{"formula": "Ag2F6KRh", "sg": "R-3, no. 148", "xc": "TASK", "calculated energy gap [eV]": 2.63}
{"formula": "digallium triselenide", "sg": "I4_1md, no. 109", "case": "(001) plane strained biaxially by +1.2%", "xc": "GW (G₀W₀@r2SCAN)", "calculated energy gap [eV]": 3.19, "measured": "unstrained Ga2Se3 (phase not stated): band gap = 1.98 eV"}
{"formula": "Cd3Zn3SeOTe4", "sg": "Cm", "xc": "PBEsol0", "remark": "doubtful: the k-mesh, or the interpolation on it, may be too coarse", "calculated energy gap [eV]": 0.43}
{"formula": "NbAl2", "sg": "P2/m", "xc": "LDA", "calculated energy gap [eV]": 0.00}
{"formula": "KLa2NbO6", "sg": "C2/m, no. 12", "case": "(001) plane strained biaxially by -2%", "xc": "r2SCAN+SOC", "calculated energy gap [eV]": 4.20}
{"formula": "Cs2PtCl2Br2", "sg": "Pmm2", "case": "-2% biaxial strain in the (001) plane", "xc": "HSE06", "calculated energy gap [eV]": 3.35}
{"formula": "ditantalum silicide", "sg": "I4/mcm, no. 140", "case": "uniaxially strained by +1.2% along [100]", "xc": "GGA-PBEsol", "calculated energy gap [eV]": 0.00, "measured": "unstrained Ta2Si (I4/mcm): band gap = 0 eV (metallic, no gap)"}
{"formula": "Rb2ZnGeS4", "sg": "I-42m", "case": "on the lattice of Rb2ZnGeSe4", "xc": "DD-RSH-CAM", "calculated energy gap [eV]": 4.57}
{"formula": "beta-tungsten silicide", "case": "uniaxially strained by +0.5% along [1-100]", "xc": "HSE06", "calculated energy gap [eV]": 0.45, "measured": "WSi2 (hexagonal, P6222): band gap = 0.4 eV (film, from temperature dependence of resistivity, resistivity versus temperature)"}
{"formula": "Al5N2Sb3", "sg": "Imm2, no. 44", "xc": "r2SCAN+D4", "calculated energy gap [eV]": 0.00}
{"formula": "Ni3Si2Sr", "sg": "P6/mmm, no. 191", "xc": "HISS", "calculated energy gap [eV]": 0.00}
{"formula": "CsLiSe", "sg": "P42/mmc", "xc": "HSE06", "calculated energy gap [eV]": 1.75}
{"formula": "GeSiC2", "sg": "R3m", "case": "+1% uniaxial strain along [0001]", "xc": "HSE06", "calculated energy gap [eV]": 1.07}
{"formula": "antiperovskite Mg3NSb", "case": "P = 4 GPa", "xc": "GW (G₀W₀@PBE)", "calculated energy gap [eV]": 1.40, "measured": "Mg3NSb (Pm-3m): smallest direct gap = 1.3 eV (film, 295 K, optical absorption onset)"}
{"formula": "ErFe4Mn", "sg": "F-43m, no. 216", "xc": "HSE06", "calculated energy gap [eV]": 0.00}
{"formula": "ZnCd5O6", "sg": "P31m", "xc": "r²SCAN", "calculated energy gap [eV]": 0.23, "measured": "ZnCd5O6 (alloy, Fm-3m): band gap = 1.09 eV (film, ARPES)"}